crystal  space group  case  theory  remark  result  experimental value
NbRuCu4  F-43m, no. 216  -  DFT-PBEsol  -  lowest optical phonon at the zone centre (negative if imaginary) 108.5 cm⁻¹  -
Ti2HfC3  Immm, no. 71  -  HISS  -  lowest optical phonon at the zone centre (negative if imaginary) 211.4 cm⁻¹  -
CaNi2AgZn2  P-3m1, no. 164  -  DFT-r2SCAN  -  lowest optical phonon at the zone centre (negative if imaginary) 91.30 cm⁻¹  -
Ni3InSn2  P6/mmm, no. 191  +1.5% equibiaxial strain in (0001)  DFT-HSE06  -  lowest optical phonon at the zone centre (negative if imaginary) 83.14 cm⁻¹  -
HfPb2GeO8  Immm, no. 71  -  DFT-PBEsol  -  lowest optical phonon at the zone centre (negative if imaginary) 50.57 cm⁻¹; mean lattice thermal conductivity at 300 K 7.008 W/(m K); mean lattice thermal conductivity at 300 K with a single isotope of each element 7.029 W/(m K)  -
ordered In0.25Ga0.25Al0.5N  I-42m, no. 121  -1.2% equibiaxial strain in (001)  DFT-r2SCAN  -  lowest optical phonon at the zone centre (negative if imaginary) 182.6 cm⁻¹  -
Zr4Mo  C2/m, no. 12  -  DFT-PBEsol  -  lowest optical phonon at the zone centre (negative if imaginary) 85.52 cm⁻¹; electron-phonon coupling constant λ 1.123; electrons' mean free path at 300 K 1.839 nm  -
Na2AgAuSe2  P-6m2  -  DFT-HSE06  -  lowest optical phonon at the zone centre (negative if imaginary) 32.07 cm⁻¹  -
ordered In0.75Ga0.25P0.5Sb0.5  C2, no. 5  +1% equibiaxial strain in (100)  MACE-MPA-0 (machine-learned potential)  -  lowest optical phonon at the zone centre (negative if imaginary) 53.73 cm⁻¹  -
Zn2Si  Fm-3m, no. 225  -  DFT-PBEsol  -  lowest optical phonon at the zone centre (negative if imaginary) 138.4 cm⁻¹  -
SrCuGe  P63/mmc, no. 194  -0.8% equibiaxial strain in (11-20)  DFT-PBEsol  -  lowest optical phonon at the zone centre (negative if imaginary) 70.04 cm⁻¹  -
Mg2Ga2S5  P-3m1  -  PET-OMAD-S+D3(BJ) (machine-learned potential)  -  lowest optical phonon at the zone centre (negative if imaginary) 41.94 cm⁻¹  -
CdIn2SiN4  I-42m, no. 121  -  DFT-r2SCAN  -  lowest optical phonon at the zone centre (negative if imaginary) 121.7 cm⁻¹  -
AlSeH  P1, no. 1  -  rVV10  -  lowest optical phonon at the zone centre (negative if imaginary) 62.21 cm⁻¹  -
antiperovskite Ni3ZnC  -  +1.6% equibiaxial strain in (001)  DFT (LDA)  -  lowest optical phonon at the zone centre (negative if imaginary) 137.9 cm⁻¹  -
GaAl2N3  Imm2, no. 44  at 20 GPa  DFT-PBEsol  -  lowest optical phonon at the zone centre (negative if imaginary) 207.9 cm⁻¹; mean electronic relative permittivity 4.809; long-wavelength refractive index (mean over directions) 2.193  GaAl2N3 (alloy, P63mc): refractive index = 2.211 (film, along c, prism coupling at 632.8 nm)
CsBaCl3  P4/mbm, no. 127  -  DFT-PBEsol  -  lowest optical phonon at the zone centre (negative if imaginary) -30.26 cm⁻¹; mean electronic relative permittivity 2.633; long-wavelength refractive index (mean over directions) 1.623; birefringence (extraordinary less ordinary index) 0.025  -
CaLaNi2Si4  Amm2, no. 38  at 6 GPa  PET-MAD-S 1.6 (machine-learned potential)  -  lowest optical phonon at the zone centre (negative if imaginary) 93.36 cm⁻¹  -
ordered In0.75Al0.25N  Pm, no. 6  -  CHGNet 0.3.0 (machine-learned potential)  -  lowest optical phonon at the zone centre (negative if imaginary) 68.15 cm⁻¹  -
BaAuO4  P-1, no. 2  -  DFT-PBEsol  doubtful: it relaxed to a cell whose proportions differ from the given one's by over 8%  lowest optical phonon at the zone centre (negative if imaginary) 58.38 cm⁻¹; mean electronic relative permittivity 6.218; long-wavelength refractive index (mean over directions) 2.494  -
ZrNH  F-43m  -  DFT-HSE06  -  lowest optical phonon at the zone centre (negative if imaginary) 363.9 cm⁻¹  -
Sr2Ga2Si2PN5  P1, no. 1  fixed Sr2Al2Si2PN5 cell  DFT-PBEsol  -  lowest optical phonon at the zone centre (negative if imaginary) 98.60 cm⁻¹; mean electronic relative permittivity 6.303; long-wavelength refractive index (mean over directions) 2.510  -
MnPdNi10  C2/m, no. 12  -  MACE-MPA-0 (machine-learned potential)  -  lowest optical phonon at the zone centre (negative if imaginary) 109.0 cm⁻¹  -
Y5Pb2O12  C2/m  on the lattice of Y5Ge2O12  DFT-PBEsol  -  lowest optical phonon at the zone centre (negative if imaginary) 44.89 cm⁻¹  -
CrB-type scandium monosilicide  -  -1% strain applied along the [010] axis  DFT-HSE06  -  lowest optical phonon at the zone centre (negative if imaginary) 195.2 cm⁻¹  -
VW2  I4/mmm  +1.5% shear strain between [001] and [110]  MACE-MPA-0 (machine-learned potential)  -  lowest optical phonon at the zone centre (negative if imaginary) 154.5 cm⁻¹  -
La3PS2  Immm, no. 71  -  SevenNet-l3i5 (machine-learned potential)  -  lowest optical phonon at the zone centre (negative if imaginary) 76.73 cm⁻¹  -
TiRu2  Fd-3m, no. 227  -  DFT-HSE06  -  lowest optical phonon at the zone centre (negative if imaginary) -100.7 cm⁻¹  -
Na2LiP  P63/mmc, no. 194  -  DFT-PBEsol  -  lowest optical phonon at the zone centre (negative if imaginary) 104.2 cm⁻¹  -
MgRu2Ge2  I4/mmm, no. 139  -  DFT-PBEsol  -  lowest optical phonon at the zone centre (negative if imaginary) 118.3 cm⁻¹; resistivity from phonons at 300 K (in the basal plane) 21.57 μΩ cm; resistivity from phonons at 300 K (along c) 41.34 μΩ cm; electron-phonon coupling constant λ 0.164; electrons' mean free path at 300 K 16.54 nm  -
Sc2CuIn  P4/mmm  at 1 GPa  DFT-PBEsol  -  lowest optical phonon at the zone centre (negative if imaginary) 110.9 cm⁻¹  -
MgAg2SnSe4  P-42m, no. 111  -1.5% strain applied along the [001] axis  DFT-r2SCAN  -  lowest optical phonon at the zone centre (negative if imaginary) 11.00 cm⁻¹  -